| Crystal | Symmetry | Case | Functional | Remark | Result | expt. |
|---|---|---|---|---|---|---|
| Bi2Pt2O7 | Fd-3m | Ga substituting for Pt, 1 in 8 | hybrid DFT (HSE06) | - | theoretical largest spacing between adjacent energy levels near the Fermi level 2.034 eV; theoretical energy gap between occupied and unoccupied states 0.000 eV | - |
| Cs2ScCl5 (cesium scandium chloride) | P4/mmm, No. 123 | Mg_Sc center, 1 in 4 | DFT (r2SCAN) | doubtful: the moment doesn't fit the electron count, so bands are partly filled on this k-mesh | theoretical largest spacing between adjacent energy levels near the Fermi level 3.999 eV; theoretical energy gap between occupied and unoccupied states 0.000 eV | - |
| MgZrGe2O7 | C2, No. 5 | V_O^× center (site 3 of 4), 33-atom cell | r²SCAN0 | - | theoretical largest spacing between adjacent energy levels near the Fermi level 6.107 eV; theoretical energy gap between occupied and unoccupied states 6.107 eV | - |
| Rb5Co2O4 | P-1 | Ni substituting for Co (3-fold site), 1 in 8 | r²SCAN+rVV10 | - | theoretical largest spacing between adjacent energy levels near the Fermi level 0.581 eV; theoretical energy gap between occupied and unoccupied states 0.032 eV | - |
| Hf2PtS6 | P-3m1 | I substituting for S (site 3 of 3), 1 in 24 | r²SCAN+rVV10 | - | theoretical largest spacing between adjacent energy levels near the Fermi level 0.843 eV; theoretical energy gap between occupied and unoccupied states 0.000 eV | - |
| ordered MgGe0.5Si0.5N2 | Pmn2_1, No. 31 | Bi_Si center, 1 in 4 | CAM-B3LYP | doubtful | theoretical largest spacing between adjacent energy levels near the Fermi level 3.815 eV | - |
| ordered PbSe0.5Te0.5 | Pm, No. 6 | Br_Te center (site 2 of 3), 1 in 6 | DFT (r2SCAN) | - | theoretical largest spacing between adjacent energy levels near the Fermi level 0.643 eV; theoretical energy gap between occupied and unoccupied states 0.000 eV | undoped PbSe0.5Te0.5 (alloy, Fm-3m): band gap = 0.3 eV (300 K, optical gap) |
| SnS2 (stannic sulfide) | I4_1/amd, No. 141 | As_Sn center, 1 in 8 | hybrid DFT (HSE06) | doubtful | theoretical largest spacing between adjacent energy levels near the Fermi level 0.517 eV | undoped SnS2 (berndtite, P-3m1): band gap = 2.1 eV |
| WMo2Se3Te3 | - | Se_Te^× center (next to 2 Mo and 1 W) in a sheet, 27-atom cell | hybrid DFT (HSE06) | - | theoretical largest spacing between adjacent energy levels near the Fermi level 1.759 eV; theoretical energy gap between occupied and unoccupied states 1.759 eV | - |
| AuAgS4 | P2/c | neutral Ag vacancy, 24-atom cell | hybrid DFT (HSE06) | - | theoretical largest spacing between adjacent energy levels near the Fermi level 0.972 eV; theoretical energy gap between occupied and unoccupied states 0.000 eV | - |
| KMgSbCl6 | P312, No. 149 | Ge_Sb center, 25% Ge | hybrid DFT (HSE06) | - | theoretical largest spacing between adjacent energy levels near the Fermi level 2.303 eV; theoretical energy gap between occupied and unoccupied states 1.093 eV; total spin moment ms of the cell 1 Bohr magnetons; highest spin moment of any atom 0.295 Bohr magnetons | - |
| CdGa2O4 (cadmium gallium oxide) | P-42m, No. 111 | V_Cd^× center, 28-atom cell | DSH | doubtful | theoretical largest spacing between adjacent energy levels near the Fermi level 3.329 eV | undoped CdGa2O4 (Fd-3m): band gap = 3.5 eV (powder, diffuse reflectance) |
| ordered Ba0.5Sr0.5Al2O4 | Imm2, No. 44 | - | DD-r²SCANH | - | theoretical largest spacing between adjacent energy levels near the Fermi level 8.100 eV; theoretical energy gap between occupied and unoccupied states 8.100 eV | - |
| Ba2YInSe5 (barium yttrium indium selenide) | P2_1, No. 4 | - | hybrid DFT (HSE06) | - | theoretical largest spacing between adjacent energy levels near the Fermi level 2.116 eV; theoretical energy gap between occupied and unoccupied states 2.116 eV | Ba2YInSe5 (Cmc21): band gap = 2.31 eV (powder, diffuse reflectance) |
| cubic rubidium hexafluorotitanate(IV) | Fm-3m, No. 225 | O_i^× center, 36-atom cell | HSE12s | - | theoretical largest spacing between adjacent energy levels near the Fermi level 5.822 eV; theoretical energy gap between occupied and unoccupied states 5.822 eV | - |
| ScPb2BiO6 | P21/c | Sb substituting for Bi, 1 in 4 | hybrid DFT (HSE06) | - | theoretical largest spacing between adjacent energy levels near the Fermi level 2.488 eV; theoretical energy gap between occupied and unoccupied states 2.488 eV | - |
| In2Ga2Al3Sb7 (indium gallium aluminum antimonide) | P1, No. 1 | As_Sb center (site 3 of 7), 1 in 14 | hybrid DFT (HSE06) | - | theoretical largest spacing between adjacent energy levels near the Fermi level 1.010 eV; theoretical energy gap between occupied and unoccupied states 1.010 eV | - |
| HgZn4Te5 | I-4m2 | neutral Te vacancy (site 2 of 3), 30-atom cell | DFT (r2SCAN) | - | theoretical largest spacing between adjacent energy levels near the Fermi level 1.359 eV; theoretical energy gap between occupied and unoccupied states 1.359 eV | - |
| Mg3Zn4Se7 (magnesium zinc selenide) | R3m, No. 160 | S_Se center (site 7 of 7), 1 in 21 | DFT (PBEsol) | - | theoretical largest spacing between adjacent energy levels near the Fermi level 1.463 eV; theoretical energy gap between occupied and unoccupied states 1.463 eV | - |
| ordered In0.5Ga0.5As0.875Sb0.125 | Pm, No. 6 | - | hybrid DFT (HSE06) | - | theoretical largest spacing between adjacent energy levels near the Fermi level 0.217 eV; theoretical energy gap between occupied and unoccupied states 0.217 eV | - |
| johachidolite (CaAlB3O7) | - | V_O^× center (site 2 of 3), 48-atom cell | CAM-B3LYP | - | theoretical largest spacing between adjacent energy levels near the Fermi level 7.787 eV; theoretical energy gap between occupied and unoccupied states 7.787 eV | - |
| In2Ga5P2As5 | P1, No. 1 | Ge_In center (next to 4 As), 1 in 4 | hybrid DFT (HSE06) | - | theoretical largest spacing between adjacent energy levels near the Fermi level 0.946 eV; theoretical energy gap between occupied and unoccupied states 0.000 eV | - |
| Na2CdTiO4 (sodium cadmium titanium oxide) | I-4, No. 82 | P_O center, 1 in 16 | DFT (r2SCAN) | - | theoretical largest spacing between adjacent energy levels near the Fermi level 1.085 eV; theoretical energy gap between occupied and unoccupied states 0.948 eV | - |
| Hf2TiSiC4 | P3m1 | - | DFT-LDA | - | theoretical largest spacing between adjacent energy levels near the Fermi level 0.731 eV; theoretical energy gap between occupied and unoccupied states 0.731 eV | - |
| ordered In0.75Ga0.25Se0.25S0.75 | Pm, No. 6 | - | r²SCAN0 | - | theoretical largest spacing between adjacent energy levels near the Fermi level 3.084 eV; theoretical energy gap between occupied and unoccupied states 3.084 eV | - |
| ordered Ga0.25Al0.75P0.75As0.25 | Amm2, No. 38 | - | RS-DDH | - | theoretical largest spacing between adjacent energy levels near the Fermi level 1.919 eV; theoretical energy gap between occupied and unoccupied states 1.919 eV | - |
| Li2LaBiSe4 (lithium lanthanum bismuth selenide) | P2/m, No. 10 | Cl_Se center (next to 2 Bi, 1 La and 3 Li), 1 in 16 | hybrid DFT (HSE06) | - | theoretical largest spacing between adjacent energy levels near the Fermi level 1.404 eV; theoretical energy gap between occupied and unoccupied states 0.000 eV | - |
| AlSeO4F | P-1, No. 2 | Al_Se^× center, 28-atom cell | MS0 | - | theoretical largest spacing between adjacent energy levels near the Fermi level 2.041 eV; theoretical energy gap between occupied and unoccupied states 0.551 eV | - |
| K2HTiF7 | P21/m | V substituting for Ti, 1 in 4 | BEEF-vdW | doubtful | theoretical largest spacing between adjacent energy levels near the Fermi level 3.424 eV | - |
| GeSi5 | Cc, No. 9 | - | DFT (PBEsol) | - | theoretical largest spacing between adjacent energy levels near the Fermi level 0.444 eV; theoretical energy gap between occupied and unoccupied states 0.444 eV | - |
| CsAgPbF6 (cesium silver lead fluoride) | P312, No. 149 | V_F^× center, 27-atom cell | DD-r²SCANH | - | theoretical largest spacing between adjacent energy levels near the Fermi level 5.802 eV; theoretical energy gap between occupied and unoccupied states 5.802 eV; total spin moment ms of the cell 1 Bohr magnetons; highest spin moment of any atom 0.710 Bohr magnetons | - |
| VSn3S6Se2 | Cm, No. 8 | Se_Sn^× center (next to 4 S and 2 Se), 24-atom cell | hybrid DFT (HSE06) | - | theoretical largest spacing between adjacent energy levels near the Fermi level 1.118 eV; theoretical energy gap between occupied and unoccupied states 1.118 eV; total spin moment ms of the cell 2 Bohr magnetons; highest spin moment of any atom 1.778 Bohr magnetons | - |